Computed values

According to HSE06+D3, Sb2S2Se (space group R-3m, rhombohedral) (under 2 GPa) has a theoretical VBM–CBM gap of 0.74 eV. When Sb2S2Se (alloy, Pnma) is measured, the band gap is 1.42 eV (film, optical transmission).
According to vdW-DF, Mo2PtNi (space group Pmmm) has a V/N of 14.9 A^3/atom.